DFT results

Compound, Space group, Theory, Remark, Volume per atom [A^3/atom], lab value
O3SnZn, C2, rigid-ion Morse (force field), -, 16.6, -
IrLi4O4, I4/m, MACE-MPA-0 (machine-learned potential), not the ground state; doubtful: it relaxed to a cell whose proportions differ from the given one's by over 8%, 10.7, -
AuPdZr4, P4/mmm, PET-OMat-S (machine-learned potential), -, 20.7, -
FeTa5, P4/mmm, GGA-PBEsol, -, 16.4, -
Br6LiRbSn, P312, GGA-PBEsol, -, 34.8, -
Li2MgS4Si, I-42m, HSE, -, 19.9, -
Hf3Zr4Sc5Co2Bi4, Amm2, MACE-MPA-0 (machine-learned potential), -, 22.0, -
O7Sb4, P-1, GGA-PBEsol, -, 14.4, -
Ge2LaLi, Pnma, MACE-MPA-0 (machine-learned potential), -, 21.8, "volume = 21.35 Å³/atom (200 K, diffraction)"
Se, Pm-3m, MS-B86bl, -, 22.1, "Se (P21/c): volume = 29.81 Å³/atom (299 K, diffraction)"
Ag8In3, C2/m, r²SCAN, -, 18.5, -
MgNiSi, Pnma, r²SCAN, -, 14.1, -
AlCu, P21/m, GGA-PBEsol, -, 13.3, AlCu (C2/m): volume = 14.03 Å³/atom (diffraction)
ordered Li2RhAl0.5Ga0.5, P-4m2, SCAN+rVV10, -, 12.9, -
CY2 electride, -, GGA-PBEsol, -, 22.3, volume = 22.71 Å³/atom (diffraction)
Ga3Ge2IrMg3, P-62m, MACE-MPA-0 (machine-learned potential), -, 18.1, -